Li2OsFeN6 in R-3 by LDA -> magnetic moment per atom 0.01 μB per atom
cubic caesium manganese fluoride by WC -> magnetic moment per atom 0.00 μB per atom
tetragonal perovskite monostrontium ruthenate in I4/mcm, (001) in-plane biaxial strain of -3%, no out-of-plane cell relaxation by PBEsol -> magnetic moment per atom 0.28 μB per atom [experimental value: unstrained SrRuO3 (GdFeO3-type orthorhombic perovskite, Pnma): saturation moment per atom = 0.32 μB (approximate)]
AgCrS2 in R3m, -3% biaxial strain in the (0001) plane by PBEsol -> magnetic moment per atom 0.75 μB per atom
Mn2GaAlGe2 in P4mm by LDA (VWN) -> magnetic moment per atom 0.55 μB per atom
NaMnP (sodium manganese phosphide) in P4/nmm by r2SCAN -> magnetic moment per atom 0.83 μB per atom
KLaMoO4 (potassium lanthanum molybdenum oxide) in P4/nmm by AM05+U -> magnetic moment per atom 0.27 μB per atom
hexagonal Laves phase Fe2Nb by PBE (remark: doubtful) -> magnetic moment per atom 0.82 μB per atom
intermetallic CoPtCu in P3m1 by LDA -> magnetic moment per atom 0.61 μB per atom
Cr2O2Se in I41md, at 4.5 GPa by LDA -> magnetic moment per atom 0.97 μB per atom
VNBr in Cmmm, at 6 GPa by revPBE -> magnetic moment per atom 0.19 μB per atom
FePdPt2 in P4/mmm, on the lattice of FePdNi2 by LDA -> magnetic moment per atom 0.87 μB per atom
CeCo2GeSi in I4mm by SCAN -> magnetic moment per atom 0.26 μB per atom
Nb2NiSn2 in Cmce by PBE -> magnetic moment per atom 0.00 μB per atom
Hf6Fe7Ga16 in I4/mmm by PBE -> magnetic moment per atom 0.05 μB per atom
praseodymium oxide chloride in P4/nmm by PBEsol -> magnetic moment per atom 0.67 μB per atom
intermetallic MnFeCo6 in P4/mmm, -0.8% isotropic strain within the (110) plane by PBEsol (remark: doubtful) -> magnetic moment per atom 0.90 μB per atom
cubic lanthanum cobaltate in Pm-3m, external pressure of 5 GPa by r2SCAN+rVV10 (remark: doubtful) -> magnetic moment per atom 0.31 μB per atom [experimental value: LaCoO3 (phase not stated): saturation moment per atom = 0.14 μB (film, 10 K, epitaxially strained on LSAT(111))]
RbSSeTi in Pmm2 by PBE -> magnetic moment per atom 0.25 μB per atom
AgCoRhF6 (silver cobalt rhodium fluoride) in P4_2nm by PBE+U -> magnetic moment per atom 0.33 μB per atom
intermetallic Fe2Tl in Cmmm by PBE (remark: not the ground state) -> magnetic moment per atom 0.00 μB per atom
Cr3PbP (chromium lead phosphide) in P-42_1m by LDA (remark: doubtful) -> magnetic moment per atom 0.20 μB per atom
AlB2-type holmium diboride by LDA -> magnetic moment per atom 1.39 μB per atom [experimental value: saturation moment per atom = 3.003 μB (single crystal, 2 K, SQUID magnetization at 5 T along the easy axis)]
Mn5FeAs4 in Cmc21 by PBE -> magnetic moment per atom 1.54 μB per atom